Simulation summary

HISS gives the (100) surface of BeZnS2 (space group Pna21) (6.2 Å film) an electron affinity of 2.52 eV. DFT-r2SCAN predicts that Cs2CuMnI6 (cesium copper manganese iodide) (space group #139) has a ΔEf of -1.15 eV per atom. HISS predicts that a (110)-oriented surface of SrMg4 intermetallic (space group #87) (d_slab = 10.2 Å) has a DOS within ~0.2 eV of EF of 0.649 states/eV per atom. vdW-DF2 gives selenium-site chlorine (Cl_Se) (site 1 of 2) in LaIr4Se8 (lanthanum iridium selenide) (space group #166) (1 out of 16) a DOS within ~0.4 eV of EF of 0.296 states/eV per atom. DFT (LDA) predicts that a neutral N vacancy (next to 2 Ti and 4 Zr) in ZrTi2N3 (space group I4/mmm) (30-atom cell) has a DOS within ~0.4 eV of EF of 0.428 states/eV per atom. DFT-r2SCAN gives Cd3Mg2S4Te (space group #119) a calculated largest energy gap near the Fermi level of 1.341 eV and a calculated gap between the highest occupied and lowest unoccupied levels of 1.341 eV. DFT-PBEsol gives GaIn4BAs6 (space group #6) an atomic volume of 24.5 Å³ per atom. DFT-r2SCAN gives a (110)-oriented surface of SrPt2In3 intermetallic (space group #63) (d_slab = 13.5 Å) an average distance from each atom to its closest neighbor of 2.796 Å, a slab thickness between the outermost nuclei of 12.53 Å and a closest atom–atom distance of 2.665 Å. DFT-r2SCAN predicts that Mn2ScYCSi2 (space group #8) has a magnetization M of 0.46 μB per atom. DFT-HSE06 gives the (010) surface of GaAl2AsSb2 (space group Cm) (4.2 Å film) an electron affinity of 3.49 eV. r2SCAN+D3(BJ) predicts that cesium-site strontium (Sr_Cs) in Cs2Li2HfSe4 (cesium lithium hafnium selenide) (space group #21) (1 out of 8) (remark: doubtful: it includes the strain energy of another functional's geometry) has a ΔE_sub of 1.18 eV. HISS+SOC gives a (010)-oriented Bi2Se2Te surface (space group #71) (d_slab = 8.7 Å) a calculated band gap of 0.49 eV. Measurements on bulk Bi2Se2Te (alloy, R-3m) find a band gap of 0.25 eV (ARPES at 10-80 K). DFT (LDA) gives a (11-20)-oriented Ga2In2AsSb3 surface (space group #156) (d_slab = 4.4 Å) a valence band maximum below the vacuum level of 5.31 eV. DFT-PBEsol gives a (100)-oriented Ag2MgGeTe4 surface (space group #121) (d_slab = 6.3 Å) an electron affinity of 4.01 eV. DFT-HSE06 predicts that a (10-10)-oriented surface of AuZn5 intermetallic (space group #189) (d_slab = 8.2 Å) has a work function Φ of 3.90 eV. AM05 predicts that Cd substituting for Si in C40 CrSi2 (space group P6222) (1 in 18) (remark: doubtful: it includes the strain energy of another functional's geometry) has a ΔE_sub of 3.29 eV. MACE-MPA-0 (machine-learned potential) gives silver metagermanate (space group #36) (remark: without LO-TO splitting) a highest-frequency Γ mode without LO–TO splitting of 706 cm⁻¹. HSE03 predicts that a (001)-oriented surface of Cr2Hf2C3 (chromium hafnium carbide) (space group #12) (d_slab = 4.8 Å) has a calculated band gap of 0.00 eV. DFT-HSE06 gives a (100)-oriented surface of NaMg2InSe4 (sodium magnesium indium selenide) (space group #121) (d_slab = 6.2 Å) a calculated band gap of 2.27 eV. DFT-r2SCAN gives a neutral vacancy on the platinum sublattice (V_Pt) (site 4 of 4) in Pt9Zn2Sn intermetallic (space group #123) (periodic cell with 24 atoms) a mean radial shift ⟨Δr⟩ of the defect's first neighbours (negative if inward) of -0.039 Å and a largest displacement of a host atom of 0.146 Å. HSE12s predicts that a neutral zinc-on-tungsten antisite (Zn_W) in WRu2Zn intermetallic (space group #225) (periodic cell with 32 atoms) has a DOS within ~0.4 eV of EF of 0.280 states/eV per atom. DFT-PBEsol predicts that RhCaSiN (space group #129) has a lowest zone-center optical phonon frequency (negative if imaginary) of 104.2 cm⁻¹. DFT-r2SCAN predicts that Al2TeSe4 (space group #87) has a bulk elastic modulus of 22 GPa. r2SCAN+D3(BJ) gives Y6Cu2ZnAg3 intermetallic (space group #107) a ΔEf of -0.30 eV per atom. DFT-r2SCAN gives Sc6RuP2 (scandium ruthenium phosphide) (space group #189) an atomic volume of 19.2 Å³ per atom. DFT-r2SCAN predicts that a (11-20)-oriented surface of Pb2Cd2SnSe5 (lead cadmium tin selenide) (space group #166) (d_slab = 8.4 Å) has a surface energy of 0.27 J/m^2. DFT-HSE06 gives the (100) surface of Zn2SnGeAs4 (space group I-4) (5.7 Å film) a calculated smallest valence-to-conduction band gap at the same k-point of 0.469 eV. rev-vdW-DF2 predicts that the (100) surface of Sc2S2Se (space group Immm) (11.1 Å film) has a valence band maximum below the vacuum level of 5.31 eV. DFT-HSE06 predicts that a (110)-oriented surface of Ta4Mo5 intermetallic (space group #139) (d_slab = 6.8 Å) has a DOS within ~0.2 eV of EF of 0.868 states/eV per atom. DFT (LDA) predicts that a neutral vacancy on the potassium sublattice (V_K) (next to 1 Sb) in K2Ca2SbBi (space group #99) (24 atoms per supercell, pure elements as reference) (remark: doubtful: it includes the strain energy of another functional's geometry) has an E_f of 2.31 eV. r2SCAN+rVV10+SOC predicts that the (11-20) surface of CuGePS (space group R3m) (9.3 Å film) has a valence band maximum below the vacuum level of 5.15 eV. rMS-RPBEl gives neutral interstitial chlorine (Cl_i) in beta-technetium trichloride (periodic cell with 32 atoms) a DOS within ~0.4 eV of EF of 0.580 states/eV per atom.